Computed values

| Crystal | Space group | Case | Theory | Remark | Result | experiment |
|---|---|---|---|---|---|---|
| Lu2CaO4 | Fd-3m, #227 | - | r2SCAN | - | formation energy per atom -3.65 eV atom⁻¹ | - |
| indium disilicate (In2Si2O7) | C2/m, #12 | at 10 GPa | HSE06 | - | computed direct band gap 5.191 eV; median optical excitation energy 13.51 eV | - |
| CoPt2Sc | P4/mmm, #123 | - | SevenNet-l3i5 (machine-learned potential) | - | formation energy per atom -0.81 eV atom⁻¹ | - |
| Ag3Pt4Rh | P3m1, #156 | - | MACE-MPA-0 (machine-learned potential) | - | frequency of the lowest Γ-point optical mode (negative values denote imaginary frequencies) 17.41 cm⁻¹ | - |
| CoB2PbO6 | R-3, #148 | - | HLE16 | - | computed band gap Eg 0.45 eV | - |
| TaV2Ge6 | C222, #21 | - | MACE-MPA-0 (machine-learned potential) | without LO-TO splitting | highest optical phonon frequency at Γ 266 cm⁻¹ | - |
| PbPd2 | P6_3/mmc, #194 | - | r2SCAN | - | formation energy per atom -0.24 eV atom⁻¹ | - |
| AsSeBr | P3m1, #156 | - | rev-vdW-DF2 | - | V/N 25.8 Å³ per atom | - |
| SnSeS | P4/mbm, #127 | - | r2SCAN | - | mean density of states in a window of roughly ±0.4 eV centred on EF 0.080 states/eV per atom | - |
| Ir5W | Amm2, #38 | +1.2% biaxial strain in the (100) plane | PBEsol | - | mean density of states in a window of roughly ±0.2 eV centred on EF 0.783 states/eV per atom; elastic strain energy 8.740 meV atom⁻¹; average in-plane stress (tensile positive) 8.138 GPa | - |
| Ag2SbAlSe4 | Ama2, #40 | - | r2SCAN | - | V/N 27.7 Å³ per atom | - |
| Li4OBr2 | I4/mmm, #139 | +2% biaxial strain in the (110) plane, other dimensions held | r²SCAN-L | - | me* 0.46 m_e | - |
| Zn3PbS3Te | R3m, #160 | - | PET-OMat-S (machine-learned potential) | - | V/N 25.0 Å³ per atom | - |
| NbAl3CN3 | P3m1 | - | PBEsol | - | V/N 9.4 Å³ per atom | - |
| Zn3HgS2Te2 | R3m, #160 | - | PET-MAD-S 1.6 (machine-learned potential) | - | formation energy per atom -0.59 eV atom⁻¹ | - |
| Ba2SrAl2SnO9 | P-3m1 | +2.25% biaxial strain in the (0001) plane, other dimensions held | r2SCAN | - | mean density of states in a window of roughly ±0.4 eV centred on EF 0.703 states/eV per atom; elastic strain energy 13.31 meV atom⁻¹; average in-plane stress (tensile positive) 7.752 GPa | - |
| V2MgO2F8 | C2/m, #12 | at 1 GPa | LDA | - | V/N 12.5 Å³ per atom | - |
| Al11Cr4 | P-1, #2 | at 8 GPa | SOGGA | doubtful: the cells may differ in a second way, such as a distortion that only some of them made, so their differences needn't come from the stated change | V/N 13.4 Å³ per atom | - |
| C10H12O8 | P-1, #2 | at 6 GPa | rVV10 | - | V/N 7.7 Å³ per atom | C10H12O8 (P-1) at ambient pressure: volume 9.93 Å³/atom (295 K, diffraction) |
| CrB-type scandium monosilicide | - | +1% biaxial strain in the (100) plane | PET-OMAD-S (machine-learned potential) | - | elastic strain energy 2.052 meV atom⁻¹; average in-plane stress (tensile positive) 1.980 GPa | - |
| Sr4MgZn3Ge4 | Imm2 | - | r2SCAN | - | cell parameter a 4.410 Å; b lattice parameter 17.88 Å; unit-cell parameter c 7.661 Å; volumetric mass density 4.737 g/cm3; mean nearest-neighbour (NN) spacing 2.799 Å | - |
| Sn3GaPt2Ca2 | Cm, #8 | - | r2SCAN | - | cell parameter a 10.82 Å; b lattice parameter 4.384 Å; unit-cell parameter c 7.379 Å; volumetric mass density 8.501 g/cm3; mean nearest-neighbour (NN) spacing 2.783 Å; β (conventional cell) 90.17 deg | - |
| Fe2CuSi | Fm-3m, #225 | - | LDA | - | net magnetic moment μ 0.54 μB/atom | - |
| YCa2Se3 | P-3m1, #164 | on the lattice of Ca2YS3 | TM | - | mean density of states in a window of roughly ±0.2 eV centred on EF 0.205 states/eV per atom | - |